DFT results

We ran MS2 on palmierite-type V2Ba3O8 and found that its energy of formation is -2.98 eV/atom.
When hexagonal CuDyGe (P6_3mc, #186) is calculated with B3LYP, the energy of formation is -0.73 eV/atom.
We ran OFR2 on A15 Mo3Si and found that its energy of formation is -0.31 eV/atom. In the lab, Mo3Si (Pm-3n) shows a formation enthalpy of -125.2 kJ/mol (298 K, combustion calorimetry).
We ran OFR2 on monoclinic Al4W (Cm, #8) and found that its energy of formation is -0.14 eV/atom.